First-principles data

rhombohedral lanthanum chromite (LaCrO₃) (R-3c, no. 167) by DFT-HSE06 (remark: not the ground state; doubtful: it includes the strain energy of another functional's geometry) => ΔH<sub>f</sub> -3.08 eV atom⁻¹ [observed: LaCrO3 (Pnma): formation enthalpy -1536 kJ/mol (298.15 K, from solid-state cell emf measured at 875-1175 K)]
monoclinic Y<sub>2</sub>NiSi<sub>2</sub> (C2/m, monoclinic) by DFT-PBEsol => ΔH<sub>f</sub> -0.89 eV atom⁻¹
tetragonal Y₄LuP₅ (I4/m, #87) by MACE-MPA-0 (machine-learned potential) => ΔH<sub>f</sub> -1.63 eV atom⁻¹
HfZr3V3N7 (R3m) by SG4 (remark: doubtful: it includes the strain energy of another functional's geometry) => ΔH<sub>f</sub> -1.48 eV atom⁻¹
monoclinic Co<sub>8</sub>Ni<sub>2</sub>Pt (C2/m, monoclinic) by DFT-r2SCAN => ΔH<sub>f</sub> -0.04 eV atom⁻¹
monoclinic Ba<sub>2</sub>SrCaS<sub>4</sub> (P2/m, monoclinic) by DFT-HSE06 => ΔH<sub>f</sub> -2.29 eV atom⁻¹
orthorhombic Ba<sub>2</sub>IrPdIn<sub>4</sub> (Amm2, orthorhombic) by SCAN+rVV10 (remark: doubtful: it includes the strain energy of another functional's geometry) => ΔH<sub>f</sub> -0.61 eV atom⁻¹
rhombohedral Co<sub>4</sub>ZnGa<sub>3</sub> (R-3m, rhombohedral) by DFT-PBEsol => ΔH<sub>f</sub> -0.29 eV atom⁻¹
monoclinic SiGeO<sub>4</sub> (C2, monoclinic) by DFT-r2SCAN => ΔH<sub>f</sub> -2.39 eV atom⁻¹
orthorhombic Cs₂RuF₂I₂Br₂ (No. 69) by SevenNet-0 (machine-learned potential) (remark: doubtful: it relaxed to a cell whose proportions differ from the given one's by over 8%) => ΔH<sub>f</sub> -1.39 eV atom⁻¹
rhombohedral Mg<sub>2</sub>Al<sub>3</sub>GaO<sub>8</sub> (R-3m, rhombohedral) by DFT (LDA) (remark: doubtful: it includes the strain energy of another functional's geometry) => ΔH<sub>f</sub> -3.13 eV atom⁻¹
monoclinic Ga<sub>6</sub>P<sub>5</sub>As (C2, monoclinic) by DFT-PBEsol => ΔH<sub>f</sub> -0.39 eV atom⁻¹
tetragonal Nb<sub>6</sub>NiCu (I4/mmm, tetragonal) by SevenNet-l3i5 (machine-learned potential) (remark: doubtful: it relaxed to a cell whose proportions differ from the given one's by over 8%) => ΔH<sub>f</sub> 0.01 eV atom⁻¹
monoclinic VMo<sub>2</sub> (C2/m, monoclinic) by DFT-r2SCAN => ΔH<sub>f</sub> -0.13 eV atom⁻¹
tetragonal LaVO<sub>4</sub> (I4<sub>1</sub>/a, tetragonal) by WC (remark: doubtful: it includes the strain energy of another functional's geometry) => ΔH<sub>f</sub> -3.14 eV atom⁻¹
hexagonal Ta<sub>2</sub>NbMoSe<sub>8</sub> (P-6m2, hexagonal) by DFT-HSE06 (remark: doubtful: it includes the strain energy of another functional's geometry) => ΔH<sub>f</sub> -0.88 eV atom⁻¹
monoclinic Ti<sub>2</sub>NbTe<sub>6</sub> (C2/m, monoclinic) by rVV10 => ΔH<sub>f</sub> -0.53 eV atom⁻¹
monoclinic RhPt<sub>8</sub>Pd<sub>2</sub> (C2/m, monoclinic) by r²SCAN+D3(BJ)-ATM => ΔH<sub>f</sub> -0.02 eV atom⁻¹
orthorhombic H<sub>2</sub>HgNBr (Pmma, orthorhombic) by r²SCAN+D3(BJ) => ΔH<sub>f</sub> -0.40 eV atom⁻¹
IrW3O8 (Immm) by OFR2 (remark: doubtful: it includes the strain energy of another functional's geometry) => ΔH<sub>f</sub> -1.66 eV atom⁻¹
rhombohedral BeCd<sub>3</sub>Te<sub>3</sub>Se (R3m, rhombohedral) by PET-MAD-S 1.6 (machine-learned potential) => ΔH<sub>f</sub> -0.59 eV atom⁻¹
monoclinic Y<sub>3</sub>Sc<sub>3</sub>C<sub>2</sub> (C2, monoclinic) by DFT-r2SCAN => ΔH<sub>f</sub> -0.33 eV atom⁻¹
orthorhombic HfZr<sub>2</sub>Fe (Cmc2<sub>1</sub>, orthorhombic) by DFT-r2SCAN => ΔH<sub>f</sub> 0.00 eV atom⁻¹
orthorhombic TaV<sub>2</sub>WTe<sub>8</sub> (Imm2, orthorhombic) by rVV10 => ΔH<sub>f</sub> -0.16 eV atom⁻¹